formula	symmetry	method	remark	volume [Å³/atom]	experimental value
HfPt2Se2S3Te	Cm	PBE+D3(BJ)	-	21.5	-
2H-AlP	-	GFN1-xTB (tight binding)	-	21.5	-
BaMn2Sb2	I4/mmm, no. 139	PBE	not the ground state	27.3	-
Sr2PdPt3	R-3m	PET-OMat-S (machine-learned potential)	-	20.5	-
RuNiGe2	P4/mmm, no. 123	PBE	-	13.8	-
ilmenite-type LiAsO3	R-3, no. 148	PBE	-	10.0	volume 9.48 Å³/atom (diffraction)
SnSi3O8	P2, no. 3	PBE+D3	-	8.9	-
ZnCdC2O6	R-3	PBE	-	10.9	-
Sc3InSi4O14	C2, no. 5	SevenNet-l3i5 (machine-learned potential)	-	12.0	-
Nb2O5	Pmmn, no. 59	r2SCAN+D3(BJ)	-	13.9	Nb2O5 (C2/c): volume 11.91 Å³/atom (diffraction)
In3GaTe4	I422, no. 97	PBE	-	32.0	-
NaLiTaNbO6	R3, no. 146	PBEsol	-	11.3	-
MoSSe	P-3m1, no. 164	r2SCAN+D3(BJ)	-	19.1	-
Ca2N	R-3m, no. 166	MACE-MPA-0 (machine-learned potential)	-	23.5	volume 24.02 Å³/atom (298 K, diffraction)
rock salt HfC	-	r2SCAN	-	12.5	-
Lu4SO5	C2, no. 5	MACE-MPA-0+D3(BJ) (machine-learned potential)	-	14.7	-
α-W	-	PBEsol	-	15.7	volume 15.85 Å³/atom (298 K, diffraction)
AlGa3Te2SeS	P3m1	PBE+D3(BJ)	-	26.6	-
SnSiGe2O8	P-1, no. 2	rigid-ion Morse (force field)	-	9.7	-
Mn2Fe3Co3	R-3m	PBEsol	-	11.0	-
Ca3Ag3PSb2	P-6, no. 174	r2SCAN	-	23.1	-
Cd4SSeTe2	Cm	PET-OMat-S (machine-learned potential)	-	32.0	-
CdZn3S2O2	Amm2, no. 38	LDA	-	16.7	-
L12 Ni3Pd	-	PBEsol	-	11.5	-
SnSi2	I41/amd	PET-OMat-S (machine-learned potential)	-	25.1	-
HfZrSi2	Pmc21	PBE	-	17.5	-
GaAl2Sb3	P3m1	MACE-MPA-0+D3(BJ) (machine-learned potential)	-	28.9	-
galena (PbS)	-	AM05	-	26.0	volume 25.86 Å³/atom (120 K, diffraction)
As2Sb2SeTe5	Pm	PBEsol+D3(BJ)	-	27.7	-
Ge4Sn	Imm2, no. 44	GFN1-xTB (tight binding)	-	25.7	-
Mg2SnSiN4	I-4, no. 82	PET-MAD-S 1.6+D3(BJ) (machine-learned potential)	-	12.1	-
B2 YRh	-	MACE-MPA-0 (machine-learned potential)	-	20.3	volume 19.77 Å³/atom (diffraction)